Calculated properties

With PET-OMat-S (machine-learned potential), we obtain for AlIn3Sb4 (P-43m) (remark: without LO-TO splitting) a highest zone-center phonon frequency of 271 cm-1.
Calculations on TaSbO5 (Pm) with MACE-MPA-0 (machine-learned potential) (remark: doubtful; without LO-TO splitting) yield a highest zone-center phonon frequency of 854 cm-1.
With DFT (PBEsol), we obtain for Sr2H2ClBr (P4mm) (+6.75% shear strain between [110] and [001]) (remark: without LO-TO splitting) a highest zone-center phonon frequency of 952 cm-1.
Experimentally, unstrained ZnS (F-43m) has a highest zone-centre phonon of 276.9 cm⁻¹ (inelastic neutron scattering at room temperature). With DFT (PBE), we obtain for zincblende ZnS (uniaxial strain ∥ [001]: -0.8%) (remark: without LO-TO splitting) a highest zone-center phonon frequency of 262 cm-1.